MoGaO3 (space group R3c) by r2SCAN+U -> largest atomic moment 1.79 μB, magnetisation 0.64 T, lead of parallel spins over the best other order 1 meV per magnetic atom
NbScFeO6 (space group P1) by r2SCAN+U -> energy of formation -2.6 eV/atom
ZrHf2N4 (space group Cmcm) by r2SCAN+rVV10 -> energy of formation -1.9 eV/atom
Al3Ba (space group Cmcm) by r2SCAN -> energy of formation -0.3 eV/atom
tungsten aluminum boride MAB phase by r2SCAN -> density 10.64 g/cm³, cohesive energy 6.24 eV/atom, states at Fermi level 0.189 per eV per atom
HgSr2F6 (space group P-62m) by HSE06 -> calculated band gap 5.3 eV
Cs2Cu2PdO4 (space group P21/m) by r2SCAN -> largest atomic moment 0.58 μB, magnetisation 0.00 T, lead of parallel spins over the best other order -2 meV per magnetic atom
HgLu2S2F4 (space group P-3m1) by r2SCAN+rVV10 -> energy of formation -3.0 eV/atom
brannerite-type manganese metavanadate by r2SCAN+U -> density 4.13 g/cm³, energy above competing phases -17 meV/atom
PbY (space group Pm-3m) by PBE -> volume 29 Å³/atom
chalcopyrite lithium indium selenide by r2SCAN -> volume 26 Å³/atom
RhFeNa2O4 (space group R-3m) by r2SCAN+U -> density 5.21 g/cm³, energy above competing phases 4 meV/atom
MnBaAs2 (space group Cmcm) by r2SCAN -> density 5.57 g/cm³, energy above competing phases 43 meV/atom, cohesive energy 3.70 eV/atom, states at Fermi level 0.22 per eV per atom
monoclinic copper(II) fluoride by PBEsol -> largest atomic moment 0.63 μB, magnetisation 0.00 T, lead of parallel spins over the best other order -7 meV per magnetic atom; vs experimental value: ordered moment 0.75 μB (for Cu, at 1.9 K, by neutron diffraction, on a powder)
Rb2CuBeCl6 (space group Pc) by r2SCAN+rVV10 -> energy of formation -1.7 eV/atom
CrCuKF6 (space group P4mm) by r2SCAN+U -> volume 14 Å³/atom; vs experimental value: CrCuKF6 (P21/c): volume 13.50 Å³/atom (diffraction)
iron orthosilicate (space group Imm2) by r2SCAN -> energy of formation -2.0 eV/atom; vs experimental value: Fe2SiO4 (fayalite, Pnma): formation enthalpy -1479.9 kJ/mol (298 K)
LuKSe2 (space group R-3m) by r2SCAN -> net moment 0.0 μB/atom
cesium hexafluoroantimonate (space group R3m) by PBE -> calculated least direct gap 5.43 eV
AgCs5Te2Se (space group Cccm) by HSE06 -> calculated band gap 2.3 eV
NiMnPO4F (space group C2/c) by PBE+U -> net moment 0.0 μB/atom
Ti2CeBaO6 (space group P4/mmm) by PBE -> net moment 0.1 μB/atom
Pt2DySi (space group Pnma) by r2SCAN -> energy of formation -1.3 eV/atom
lead tetrafluoride (space group P4/nbm) by r2SCAN+rVV10 -> volume 13 Å³/atom; vs experimental value: PbF4 (I4/mmm): volume 14.48 Å³/atom (diffraction)
CsPo (space group P-62m) by r2SCAN+rVV10 -> volume 55 Å³/atom
PtCs2ICl3 (space group Amm2) by HSE06 -> volume 41 Å³/atom
ReSr2NaO6 (space group P21/c) by DD-r2SCANH with spin-orbit coupling -> calculated band gap 4.5 eV
BaLuCuSe3 (space group Cmcm) by HSE06 -> volume 25 Å³/atom
strontium metatantalate (space group P-31m) by HSE06 -> volume 14 Å³/atom; vs experimental value: SrTa2O6 (Pnma): volume 13.12 Å³/atom (diffraction)
Tl8K2Se5 (space group C2) by r2SCAN+rVV10 -> bulk modulus 18 GPa
Co2Mn2ZrP2 (space group Pnnm) by r2SCAN -> volume 13 Å³/atom
antiperovskite Mg3AsN by diffusion Monte Carlo on cohesion (with LDA's fixed nodes) -> cohesive energy by diffusion Monte Carlo 3.31 eV per atom